DFT results

formula; space group; lab value; theory; volume [Å³/atom]
HgAu; P-3m1; -; r2SCAN meta-GGA; 20.7
IrSeBr; P6_3mc; -; r2SCAN+D4; 23.0
Rh2Ra7O11; I4/mmm; -; r2SCAN meta-GGA; 18.4
Ba3AsI3 perovskite; -; -; r2SCAN+rVV10; 45.8
Rb2MnBr4; I4/mmm; -; r2SCAN+U; 35.0
Np2Rh2In; P4/mbm; -; r2SCAN meta-GGA; 21.4
La2CaSe4; P4/mmm; -; r2SCAN+rVV10; 30.9
ordered Cs0.5Li0.5Cl; P4/nmm; -; DFT (PBE); 29.5
magnesium molybdate; P3_121; MgMoO4 (C2/m): volume = 13.23 Å³/atom (293 K, diffraction); r2SCAN+U; 19.8
Cu2LuBS4; I-42m; -; HSEsol; 15.7
Cu2B3PS4; I-4m2; -; DFT (PBE); 13.9
AlFeCa2AsO3; P4/nmm; -; r2SCAN meta-GGA; 13.4
Cd2Ba3Sb2Te2; P-3m1; -; r2SCAN+rVV10; 37.1
Mn2Tc; Cmcm; -; r2SCAN meta-GGA; 14.0
MnLiTe2; P3_121; -; r2SCAN meta-GGA; 23.8
AlGe2; P4_2/ncm; -; r2SCAN meta-GGA; 23.5